Calculated properties

compound & space group & system & experimental value & method & remark & calculated band gap Eg [eV] \\
\hline
InF (indium monofluoride) & No. 129 & - & - & r²SCAN & - & 0.00 \\
beta-AlGaO₃ & - & - & AlGaO3 (alloy, R-3c): band gap = 6.45 eV (film, XPS energy-loss onset) & HSE06 & - & 5.14 \\
Li₂O (lithium oxide) & No. 194 & - & Li2O (Fm-3m): band gap = 8.0 eV & HSE06 & - & 7.21 \\
InHf₃N & No. 63 & - & - & r²SCAN & - & 0.00 \\
zincblende beryllium oxide & - & - & BeO (wurtzite, P63mc): band gap = 10.6 eV & HSE06 & - & 8.68 \\
Bi2O3 & P62 & - & Bi2O3 (α, monoclinic, P21/c): band gap = 2.8 eV & DD-r²SCANH with spin-orbit coupling & - & 3.65 \\
Mg6Ni3Fe2O12 & P-3m1 & - & - & r²SCAN+U & - & 2.00 \\
SnBiBaF₇ & No. 129 & - & - & r²SCAN & - & 4.00 \\
FeBiO₄ & No. 109 & - & - & HSE06 & - & 1.15 \\
Nb₃S₄ & No. 51 & - & Nb3S4 (P63/m): band gap = 0 eV (a metal, no gap) & r²SCAN & - & 0.00 \\
Sr2Y2Se5 & C2/m & - & - & r²SCAN & - & 2.23 \\
AuTh₅SiAs₃ & No. 44 & - & - & HSE06 & - & 0.00 \\
calcio-olivine (dicalcium silicate) & - & - & - & DD-r²SCANH & - & 7.87 \\
CrVNb₂As₄ & No. 10 & - & - & r²SCAN & - & 0.00 \\
Hf5B2 & Cmc21 & - & - & r²SCAN & - & 0.00 \\
AlPS₄ (aluminum thiophosphate) & No. 82 & - & - & HSE06 & - & 3.50 \\
cubic dicalcium stannide & - & - & Ca2Sn (PbCl2 type, Pnma): band gap = 0.9 eV & HSE06 & - & 1.05 \\
IrMgLiH₆ & No. 163 & - & - & HSE06 & - & 4.66 \\
RhGa₂CuS₅ & No. 7 & - & - & r²SCAN+rVV10 & - & 0.94 \\
ZrYO₂N & No. 73 & - & - & HSE06 & - & 3.38 \\
NdRu2O5 & Pnma & no spin & - & r²SCAN & 4f levels left out & 0.00 \\
Ba2Sm2Mn4O11 & Ibam & - & - & HSE06 & 4f levels left out & 2.85 \\
CaGeP₂ & No. 122 & - & - & HSE06 & - & 1.43 \\
Rh₂SbTe₆ & No. 58 & - & - & r²SCAN+rVV10 & - & 0.00 \\